Computed values

With MACE-MPA-0 (machine-learned potential), we obtain for Nb2Ta2Co6AgIr in R3m (1 + 1 superlattice) a compression modulus of 222 GPa.
With PET-OMAD-S (machine-learned potential), we obtain for intermetallic VIr2 in C2/m a compression modulus of 310 GPa.
Calculations on RuN2 in Pnnm with PBEsol yield a compression modulus of 333 GPa. As measured, it has a bulk modulus of 330 GPa (equation of state).
Calculations on intermetallic HfCu3 in Pm-3m with PET-OMat-S (machine-learned potential) yield a compression modulus of 121 GPa.
With r2SCAN+D3(BJ), we obtain for Bi2Se2ICl in P3m1 (1/1 superlattice) a compression modulus of 23 GPa.
Calculations on zirconium tantalum bismuth antimonide (Zr4Ta2BiSb) in P4/mmm (1/1 superlattice) with PET-MAD-S 1.6 (machine-learned potential) yield a compression modulus of 107 GPa.
With PET-OMat-S (machine-learned potential), we obtain for rubidium strontium calcium phosphide (Rb2SrCaP2) in P-4m2 a compression modulus of 21 GPa.
With MACE-MPA-0 (machine-learned potential), we obtain for BaCa2Mg in P4mm a compression modulus of 17 GPa.
With PET-OMAD-S (machine-learned potential), we obtain for hafnium silver mercury nitride (Hf4AgHgN2) in P-3m1 (2/2 superlattice) a compression modulus of 150 GPa.
Calculations on ordered Cr2As0.5P0.5 in P4/nmm (2/2 superlattice) with r2SCAN (remark: not the ground state; doubtful) yield a compression modulus of 86 GPa.
Calculations on TaMoCu3Ni3 in P3m1 (2 + 2 superlattice) with MACE-MPA-0 (machine-learned potential) yield a compression modulus of 177 GPa.
With MACE-MPA-0 (machine-learned potential), we obtain for intermetallic MnNbCo4 in Pmma (2/2 superlattice) a compression modulus of 177 GPa.
With PBEsol, we obtain for intermetallic CdTiAlGa in Pmmm (3/3 superlattice) a compression modulus of 106 GPa.
With PBEsol, we obtain for PtAuNiGa in P4/nmm (1 + 1 superlattice) a compression modulus of 196 GPa.
With PET-MAD-S 1.6 (machine-learned potential), we obtain for HgCu2SbSe4 in I-42m a compression modulus of 55 GPa.
Calculations on PbSnCa2AsP in P4mm (1/1 superlattice) with r2SCAN yield a compression modulus of 46 GPa.
With SevenNet-0 (machine-learned potential), we obtain for lithium lutetium palladium germanide (LiLuPdGe) in F-43m a compression modulus of 88 GPa.
With PET-OMat-S (machine-learned potential), we obtain for Cu2ScLaCa2Se6 in Pm (1/1 superlattice) a compression modulus of 48 GPa.
Calculations on intermetallic BaSrZn4Bi4 in P4/mmm (1/1 superlattice) with PET-OMat-S (machine-learned potential) yield a compression modulus of 42 GPa.
Calculations on intermetallic Ta4Nb2Mo3W3 in R-3m (1/1 superlattice) with PBEsol yield a compression modulus of 242 GPa.
With PBEsol, we obtain for copper nickel oxide (CuNiO2) in Pmmm (3/3 superlattice) a compression modulus of 186 GPa.
With PBEsol, we obtain for niobium cobalt iridium silicide (Nb2CoIrSi2) in P-4m2 (2/2 superlattice) a compression modulus of 213 GPa.
With PET-OMat-S (machine-learned potential), we obtain for intermetallic TaNbGa in I4mm a compression modulus of 163 GPa.
Calculations on B4 MgS with HISS yield a compression modulus of 62 GPa. Experiment gives MgS (Fm-3m) a bulk modulus of 78.9 GPa.